DFT results

| compound | space group | case | functional | result | observed |
|---|---|---|---|---|---|
| SeO2 | P212121 | Cl substituting for O (1-fold site), 1 in 16 | optB86b-vdW | calculated energy of the lowest unoccupied state relative to the highest occupied state 0.748 eV | - |
| Nb4SiC2 | Cmcm | neutral Nb vacancy (V_Nb) (4-fold site), 42-atom supercell, elemental reference states | PET-OMat-S (machine-learned potential) | formation energy 4.14 eV | - |
| PdBaSbO6 | P312 | neutral O vacancy (V_O), 27-atom supercell, elemental reference states | SevenNet-0 (machine-learned potential) | formation energy 0.68 eV | - |
| AgCNS | Pnnm | - | HSEsol | calculated largest spacing between adjacent energy levels near the Fermi level 3.317 eV; calculated energy of the lowest unoccupied state relative to the highest occupied state 3.317 eV | AgCNS (C2/c): band gap = 3.4 eV (powder, nanostructure, diffuse reflectance) |
| GaFeRbF6 | P312 | - | BLYP | maximum site-projected spin moment 3.620 μ_B | - |
| Pd4Ti3 | R-3 | - | DFT (LDA) | mean density of states in a window of roughly ±0.4 eV centred on EF 1.135 states/eV per atom | - |
| SnFe2U2 | P4/mbm | (100) facet, film thickness 10.8 Å | hybrid DFT (HSE06) | mean density of states in a window of roughly ±0.2 eV centred on EF 0.715 states/eV per atom | - |
| Ga2AgPd6 | Fmmm | - | MACE-MPA-0 (machine-learned potential) | K0 137 GPa | - |
| Sr3PbTe4 | P4/mmm | (110) surface, 6.6 Å film | hybrid DFT (HSE06) | ionisation energy 5.03 eV | - |
| KTlI2 | R-3m | Pb substituting for Tl, 1 in 7 | r²SCAN+rVV10 | total spin magnetic moment of the cell 1 μ_B; maximum site-projected spin moment 0.478 μ_B | - |
| Sc4BiSe2 | P21/m | Sb substituting for Bi, 1 in 4 | DFT-PBEsol | mean density of states in a window of roughly ±0.4 eV centred on EF 0.657 states/eV per atom | - |
| In6Rh4La | I-42m | (001) facet, film thickness 14.9 Å | r²SCAN+SOC | calculated band-gap energy 0.00 eV | - |
| PtPd2Ti3Ge2Si | Amm2 | - | DFT (LDA) | calculated band-gap energy 0.00 eV | - |
| D022 niobium trialuminide | I4/mmm | Pd substitutional on Al (Pd_Al) (site 1 of 2), sublattice concentration 1/27 | hybrid DFT (HSE06) | mean density of states in a window of roughly ±0.4 eV centred on EF 0.270 states/eV per atom | - |
| Ga2Ag2SSe3 | C2 | - | PET-OMat-S (machine-learned potential) | average volume per atom 24.8 Å^3/atom | - |
| Ga3In4N7 | I-4m2 | - | DFT-PBEsol | elastic stiffness coefficient c33 212.5 GPa; elastic stiffness coefficient c44 96.35 GPa; Hill-averaged Poisson ratio 0.306; Vickers hardness (empirical model) 10.44 GPa | - |